## Ge2Al2S5, two-dimensional crystal
r²SCAN results
E_vac − E_CBM: 5.37 eV

## rhombohedral NiFe [No. 166], ε = +2% along [11-20], all other strain components zero
PBEsol results
DOS within ~0.2 eV of EF: 0.905 states/eV per atom
average vF: 3.416 10⁵ m/s
spin polarization near the Fermi level: -53.98 %
largest atomic spin magnetic moment: 2.439 μ_B
uniaxial stress σ (positive in tension): 5.980 GPa
measured: unstrained Fe0.5Ni0.5 (alloy, Fm-3m): ordered moment 2.6 μB (for Fe, neutron diffraction and magnetometry)

## monoclinic Sc2AlGa3N6 [No. 10]
PBEsol results
low-frequency dielectric constant: 60.9

## fluorite-type AuGa2
SCAN results
average volume per atom: 18.1 Å³/atom
measured: volume 18.57 Å³/atom (diffraction)